Simulation summary

CaC₂-III (#12) by HSE06 -> lattice constant a 7.200 Å, lattice constant b 3.834 Å, lattice constant c 7.378 Å, density 2.187 g/cm³, mean distance to the nearest neighbour 1.684 Å, β of the conventional cell 107.0 ° [expt.: a = 7.226, b = 3.853, c = 7.376 Å (X-ray powder diffraction refinement, on the paper's own axes), density = 2.17 g/cm³ (III, X-ray density)]
PtSSe (#156) by r2SCAN+D3(BJ) -> lattice constant a 3.638 Å, density 8.579 g/cm³, mean distance to the nearest neighbour 2.446 Å, shortest distance from S to its first shell of neighbours 2.409 Å, longest distance from S to its first shell of neighbours 2.419 Å